Benchmark for rock-salt NaCl (Fm-3m)

Lattice constant a
- calculated, PBEsol: 5.603 Å
- calculated, revPBE: 5.825 Å
- calculated, vdW-DF2: 5.676 Å
- calculated, HSE06: 5.654 Å
- calculated, r2SCANh: 5.606 Å
- calculated, LDA: 5.463 Å
- calculated, HSE06+D3: 5.518 Å
- calculated, B3LYP: 5.696 Å
- calculated, rev-vdW-DF2: 5.62 Å
- calculated, r²SCAN: 5.586 Å
- calculated, PBE0: 5.649 Å
- calculated, vdW-DF-cx: 5.656 Å
- calculated, PBE: 5.693 Å
- calculated, SCAN: 5.564 Å
- expt.: 5.63 Å (NaCl type, 298 K)
- expt.: 5.628 Å (fcc)

Volume
- calculated, revTPSS: 22.63 Å³/atom
- calculated, the RPA on the volume (on PBEsol's orbitals): 22.02 Å³/atom
- calculated, SOGGA: 21.76 Å³/atom
- calculated, HSE06: 22.59 Å³/atom
- calculated, LDA: 20.54 Å³/atom
- calculated, PBE: 23.1 Å³/atom
- calculated, PET-MAD (a learned potential that was trained on r2SCAN), at its own relaxed structure and not DFT's: 22.02 Å³/atom
- calculated, PBE+SOC: 23.26 Å³/atom
- calculated, PET-MAD-S 1.6 (machine-learned potential): 21.98 Å³/atom
- calculated, PBEsol: 21.99 Å³/atom
- calculated, PBE0: 22.54 Å³/atom
- calculated, r²SCAN: 21.88 Å³/atom
- calculated, rSCAN: 21.88 Å³/atom
- calculated, MACE-MPA-0 (machine-learned potential): 23.31 Å³/atom
- expt.: 21.99 Å³/atom (293 K, diffraction)
- expt.: 22.19 Å³/atom (diffraction)

Static dielectric constant
- calculated, r2SCAN+D3: 5.18
- calculated, HSEsol: 5.8
- calculated, PBE0: 6.14
- calculated, RPBE: 7.67
- calculated, PBEsol: 5.986
- calculated, PBE+D3(BJ): 5.596
- calculated, PBE+D2: 4.489
- calculated, HSE06: 6.21
- calculated, LDA: 5.45
- calculated, PBE: 6.473
- calculated, r2SCAN+D4: 5.38
- calculated, r2SCAN0: 5.49
- calculated, r²SCAN: 5.5
- calculated, r2SCAN+D3(BJ)-ATM: 5.266
- expt.: 5.9 (halite, at 1 MHz)
- expt.: 5.77 (NaCl type)
- expt.: 5.85 (rock salt, slowly varying field)